With DFT (r2SCAN), we obtain for Cd1 Pb1 S2 (space group I4/mcm) (under 1.5 GPa pressure) an atomic volume of 22.2 Å³ per atom.

Calculations on In1 Li7 O4 (space group C2/m) with SevenNet-0 (machine-learned potential) yield an atomic volume of 12.9 Å³ per atom.

Calculations on ordered W0.5Mo0.5Co3 (space group P-6m2) (under uniaxial strain of -1% in the [0001] direction) with EAM (force field) yield an atomic volume of 12.1 Å³ per atom.

Calculations on Ge1 In2 O6 Sn1 (space group P-6m2) (under 16 GPa pressure) with MACE-MPA-0 (machine-learned potential) yield an atomic volume of 12.5 Å³ per atom.

Calculations on monoclinic ZrO2 with DFT-PBEsol yield an atomic volume of 11.6 Å³ per atom. Experimentally, ZrO2 (P21/c) has a volume of 11.74 Å³/atom (diffraction).

Calculations on O6 Ru1 Sr2 Ti1 (space group P4/mmm) ((001) biaxial strain, ε = -3%) with DFT-PBE yield an atomic volume of 11.8 Å³ per atom.

With DFT-PBE, we obtain for alpha-Ti (space group P63/mmc) (at 12 GPa) an atomic volume of 15.9 Å³ per atom. Measurements on Ti (P63/mmc) at ambient pressure find a volume of 17.64 Å³/atom (diffraction).

Calculations on Te1 Zn1 (space group P6_3/mmc) with PET-OMat-S (machine-learned potential) yield an atomic volume of 24.2 Å³ per atom. In the lab, Te1 Zn1 (F-43m) shows a volume of 28.22 Å³/atom (diffraction).